trigonal Cd2Zn4S3Se3 (space group P3m1)
functional: GGA-PBEsol
average electron effective mass: 0.10 m_0

Au2CuBi (space group P4/mmm)
functional: GGA-PBEsol
lowest zone-center optical phonon frequency (negative if imaginary): 21.38 cm-1

NaBeAs (space group P63/mmc), +1% biaxial strain in the (10-10) plane
functional: r²SCAN
V/N: 19.0 Å3/atom
experimental value: unstrained NaBeAs (P63/mmc): volume = 18.85 Å³/atom (diffraction)

Mn3Fe3Pt2Ni4 (space group P2/m)
functional: GGA-PBEsol
density of states within about 0.4 eV of the Fermi energy: 0.911 states/eV per atom
spin polarization ratio near the Fermi energy: -20.98 %
maximum local spin moment: 3.285 μB

monoclinic Pb4CdTe5 (space group C2/m)
functional: HSE
density: 7.901 g/cm3
average nearest-neighbor distance: 3.159 Å
lattice parameter a: 15.06 Å
b-axis length: 4.543 Å
length of lattice vector c: 11.12 Å
β (conventional cell): 119.2 degrees

orthorhombic Pd3Au3In2 (space group Pmmm), -1.5% uniaxial strain parallel to [001]
functional: r²SCAN
total energy per atom referenced to zero strain: 0.768 meV per atom
uniaxial stress σ (positive in tension): -0.804 GPa

orthorhombic Ta4Au (space group Fmmm), under biaxial strain of +0.8% in the (001) plane
functional: r²SCAN
V/N: 18.0 Å3/atom

rhombohedral InGaAl3Sb5 (space group R3m), under biaxial strain of -1.5% in the (0001) plane
functional: HSE
V/N: 29.7 Å3/atom

AgGaSe2 (space group Ibam)
functional: GGA-PBEsol
E_form: -0.33 eV per atom
experimental value: AgGaSe2 (I-42d): formation enthalpy = -239.4 kJ/mol (298 K, EMF)

rhombohedral WMoO6 (space group R3m), under biaxial strain of -1.5% in the (0001) plane
functional: vdW-DF-C09
computed E_g (direct): 1.967 eV

rhombohedral Zr2Ti2CN3 (space group R3m)
functional: revTPSS
density of states within about 0.2 eV of the Fermi energy: 0.349 states/eV per atom

monoclinic Y2Ag2Ga3 (space group C2/m)
functional: r2SCAN+rVV10
density of states within about 0.2 eV of the Fermi energy: 0.368 states/eV per atom

monoclinic Co4Pt3Mn2 (space group C2/m), under biaxial strain of -2.4% in the (001) plane
functional: r²SCAN
computed band gap: 0.00 eV

monoclinic PbCd2SSe2 (space group Cm)
functional: r²SCAN
remark: doubtful
m_h* (harmonic average over directions): 0.980 m_0

tetragonal CoPtPdSi3 (space group P4mm)
functional: r²SCAN
density of states within about 0.2 eV of the Fermi energy: 0.472 states/eV per atom

trigonal BaBe2CdB2O6F2 (space group P-3)
functional: GGA-PBEsol
V/N: 10.7 Å3/atom

Rh4LiGaGe2 (space group P4/mmm)
functional: DFT-LDA
density of states within about 0.2 eV of the Fermi energy: 0.432 states/eV per atom

monoclinic KLaZr2O6 (space group C2/m)
functional: r²SCAN
m_h* (harmonic average over directions): 2.215 m_0

tetragonal Ga2Al2NAs3 (space group P-4m2)
functional: N12-SX
strong-absorption onset (α = 10 μm⁻¹): 2.331 eV
R(589 nm): 29.54 %
refractive index at 589 nm: 3.359
imaginary part of the refractive index at 589 nm: 0.264
refractive index at 193 nm: 2.145
imaginary part of the refractive index at 193 nm: 3.006

C6Br6 (space group P21/c)
functional: r2SCAN+D4+SOC
computed E_g (direct): 2.797 eV

monoclinic MgCd2Te3 (space group Cc)
functional: HSE
computed band gap: 2.09 eV

hexagonal Kr (space group P6_3/mmc)
functional: DFT-LDA
computed band gap: 6.79 eV
experimental value: Kr (solid, Fm-3m): band gap = 11.7 eV (from Wannier series limit, n=2 and 3 lines, optical exciton series)

HfTi2N3 (space group C2/m), +1% biaxial strain in the (010) plane, other dimensions held
functional: r²SCAN
average nearest-neighbor distance: 2.131 Å
shortest Ti–X distance (X in the first shell): 2.084 Å
maximum first-shell bond length around titanium: 2.314 Å

monoclinic Pt2Cu4Al (space group C2/m), constrained to the Co2Cu4Al lattice
functional: GGA-PBEsol
density of states within about 0.2 eV of the Fermi energy: 0.328 states/eV per atom